DFT results

| Crystal | Space group | System | Functional | Result | expt. |
|---|---|---|---|---|---|
| indium(II) sulfide | P4_2/m, tetragonal | element: In | PBEsol, harmonic | wavenumber of the softest Γ-point optical mode from DFT-PBEsol (negative when imaginary) 33 cm-1; ω_max(Γ) (PBEsol, no NAC) 331 cm-1; PBEsol frequency of the softest cell-doubling mode (negative values denote imaginary modes) 12 cm-1; GGA-PBEsol frequency of the leading phonon instability (negative, 0 if absent) 0 cm-1; ω_max (PBEsol phonons) 342 cm-1; ⟨ω_ph⟩ from PBEsol 167 cm-1 | InS (Pnnm): highest zone-centre phonon = 317.6 cm⁻¹ (single crystal, 300 K, Raman scattering) |
| SrTaN2 | R-3m, rhombohedral | - | PBEsol, quasi-harmonic to first order | PBEsol coefficient of linear thermal expansion (CLTE) at 300 K, averaged over the three axes 10.0 ppm/K; mean linear CTE (300–1000 K, PBEsol) 11.3 ppm/K; PBEsol Grüneisen parameter γ at 300 K 2.18; PBEsol thermal pressure coefficient at 300 K 5.74 MPa/K | - |
| Hg3(BF4)F | I-4, tetragonal | - | optB86b-vdW | crystal density 4.88 g/cm^3; E_hull (compound itself excluded from the hull) 65 meV/atom | - |
| Zn2AlSbN4 | I-4, tetragonal | - | r2SCAN | crystal density 5.72 g/cm^3; E_hull (compound itself excluded from the hull) 30 meV/atom; cohesive energy per atom 3.93 eV atom⁻¹ | - |